Calculated properties

formula, space group, method, remark, highest phonon wavenumber at q = 0 (without LO–TO splitting) [cm⁻¹], lab value
ErPO4, I41/amd, r2SCAN meta-GGA, without LO-TO splitting, 1066, "highest zone-centre phonon = 1060 cm⁻¹ (single crystal, 295 K, polarised Raman scattering)"
reedmergnerite (NaSi3BO8), -, r2SCAN+rVV10, without LO-TO splitting, 1178, -
Br2 O4 Pb1, No. 70, r2SCAN meta-GGA, without LO-TO splitting, 699, -
Pd2 S3 Tl1, No. 166, r2SCAN meta-GGA, without LO-TO splitting, 320, -
K2 O6 Se2 Zn1, No. 166, r2SCAN+rVV10, without LO-TO splitting, 826, -
CaSnTe2, P4/nmm, r2SCAN+rVV10, without LO-TO splitting, 169, -
F6 Mg2 Na1 Rb1, No. 26, r2SCAN meta-GGA, without LO-TO splitting, 545, -
I1 La1 O2 Pb1, No. 63, HSE06 hybrid DFT, without LO-TO splitting, 525, -
F1 H2 Li3, No. 36, r2SCAN meta-GGA, without LO-TO splitting, 1142, -
Li1 Na2 O4 P1, No. 82, r2SCAN+rVV10, without LO-TO splitting, 1018, -
Cs1 Li1 Se3 Ti1, No. 36, r2SCAN+rVV10, without LO-TO splitting, 452, -
Ba1 N1 Nb1 O2, No. 99, r2SCAN meta-GGA, without LO-TO splitting, 807, -
Cu1 Mg1 P1, No. 62, r2SCAN+rVV10, without LO-TO splitting, 342, -
selenium(IV) oxide, No. 26, r2SCAN meta-GGA, without LO-TO splitting, 957, -
B6 C1 Li1, No. 38, r2SCAN meta-GGA, without LO-TO splitting, 1501, -
tetragonal lead titanium oxide, No. 99, r2SCAN+rVV10, without LO-TO splitting, 677, "highest zone-centre phonon = 626.8 cm⁻¹ (tetragonal perovskite, ceramic, 300 K, unpolarised Raman)"
Br2 Cs3 I4 La1, No. 81, r2SCAN meta-GGA, without LO-TO splitting, 156, -
Ag1 Bi1 O2, No. 166, r2SCAN meta-GGA, without LO-TO splitting, 550, -
LiLu2O2N, P-3m1, r2SCAN meta-GGA, without LO-TO splitting, 618, -
MgSO4, I41/amd, r2SCAN meta-GGA, without LO-TO splitting, 1174, "MgSO4 (Pnma): highest zone-centre phonon = 1256 cm⁻¹ (powder, Raman spectroscopy)"
lead chloroiodide, No. 62, r2SCAN+rVV10, without LO-TO splitting, 187, -
La2 N3 O1 Ta1, No. 107, DFT (PBEsol), without LO-TO splitting, 688, -
rubidium fluoroborate, No. 141, r2SCAN+rVV10, without LO-TO splitting, 1101, -
OsTeS, Pmn21, r2SCAN meta-GGA, without LO-TO splitting, 365, -
F4 Ge1 Sr1, No. 129, r2SCAN meta-GGA, without LO-TO splitting, 531, -
Cu4 Se4 Ti1, No. 215, r2SCAN meta-GGA, without LO-TO splitting, 331, -
Mo1 O6 W1, No. 7, r2SCAN+rVV10, without LO-TO splitting, 1042, -
PbBi2Po2S2, R-3m, r2SCAN+rVV10, without LO-TO splitting, 229, -
calcium monoaluminate, No. 4, r2SCAN meta-GGA, without LO-TO splitting, 895, -
S1 Sb2 Se2, No. 11, DFT (PBEsol), without LO-TO splitting, 303, -
Bi2 I1 In1 S4, No. 12, r2SCAN+rVV10, without LO-TO splitting, 287, -
Bi1 O2 S1 Sc1, No. 156, r2SCAN meta-GGA, without LO-TO splitting, 476, -